{"compound": "intermetallic Al2AgCu5", "space_group": "P4/mmm", "method": "r2SCAN", "density [g/cm3]": 7.742, "mean nearest-neighbour (NN) spacing [Å]": 2.579, "lattice constant a [Å]": 3.780, "c-axis lattice parameter [Å]": 7.200, "average distance from the Al site to its 12 nearest neighbors [Å]": 2.631}
{"compound": "NaCdI3", "space_group": "C2/m", "method": "rVV10", "ΔHf [eV/atom]": -1.1}
{"compound": "BeSrPH", "space_group": "P3m1", "method": "r2SCAN", "density [g/cm3]": 3.478, "mean nearest-neighbour (NN) spacing [Å]": 1.888, "lattice constant a [Å]": 3.900, "c-axis lattice parameter [Å]": 4.661, "average distance from the Sr site to its 3 nearest neighbors [Å]": 2.333}
{"compound": "HfTiSn2C4 (hafnium titanium tin carbide)", "space_group": "P3m1", "method": "PBEsol", "computed energy band gap [eV]": 1.1}
{"compound": "intermetallic Mg6IrCu2", "space_group": "P-3m1", "method": "r2SCAN", "mean atomic volume [Å^3/atom]": 17}
{"compound": "chalcopyrite zinc tin nitride", "system": "+1% uniaxial deformation along [001]", "method": "r2SCAN", "energy relative to the unstrained structure [meV per atom]": 0.471, "uniaxial stress (tension positive) [GPa]": 1.197}
{"compound": "intermetallic TiNbAl2", "space_group": "P4/mmm", "method": "r2SCAN", "electronic density of states near the Fermi level (within about 0.2 eV) [states/eV per atom]": 0.559, "avg. Fermi velocity vF [10⁵ m/s]": 5.032, "polarization-averaged intraband plasma energy [eV]": 5.234, "bare in-plane plasma frequency ωp,ab [eV]": 5.072, "Drude plasma frequency for light polarized along c [eV]": 5.545, "ρ0λ averaged over transport directions [10⁻¹⁶ Ω m²]": 10.59}
{"compound": "ScNbCo4", "space_group": "F-43m", "system": "+2% biaxial strain in the (110) plane", "method": "HSE06", "computed energy band gap [eV]": 0.0}
{"compound": "MnTiBaP2O", "space_group": "Pmmm", "method": "HSE06", "computed energy band gap [eV]": 0.0}
{"compound": "CsCl-type cesium iodide", "method": "PBEsol", "mean atomic volume [Å^3/atom]": 46, "observed": "volume 47.62 Å³/atom (diffraction)"}
{"compound": "CdSiTeO6", "space_group": "P312", "method": "AM05", "remark": "doubtful: it includes the strain energy of another functional's geometry", "ΔHf [eV/atom]": -1.5}
{"compound": "intermetallic RhSn2", "space_group": "Fm-3m", "method": "PBEsol", "remark": "without LO-TO splitting", "highest Γ-point phonon frequency [1/cm]": 164}
{"compound": "Ca2CdO3 (calcium cadmium oxide)", "space_group": "Immm", "method": "r²SCAN+D3(BJ)-ATM", "ΔHf [eV/atom]": -2.3}
{"compound": "ordered InP0.75As0.25", "space_group": "P3m1", "method": "r2SCAN", "CBM effective mass [m_0]": 0.06}
{"compound": "intermetallic Hf2ZrIr6Pt3", "space_group": "C2/m", "system": "under biaxial strain of +0.75% in the (001) plane", "method": "HSEsol", "mean atomic volume [Å^3/atom]": 15}
{"compound": "intermetallic SrCaBi3", "space_group": "C2/c", "method": "BEEF-vdW", "electronic density of states near the Fermi level (within about 0.4 eV) [states/eV per atom]": 0.459, "mixing energy relative to Ca2Bi3 and Sr2Bi3 in the Immm structure [meV per atom]": 7.634}